DFT results

With GGA-PBEsol, we obtain for tetragonal Li2 Sb4 Si1 Zn3 (I4̄2m, no. 121) a calculated VBM–CBM gap of 0.13 eV.
Calculations on tetragonal B2 S4 Sr1 (I422, no. 97) with r²SCAN yield a mean atomic volume of 19.6 A^3/atom. Measurements on B2 S4 Sr1 (R-3) find a volume of 21.93 Å³/atom (diffraction).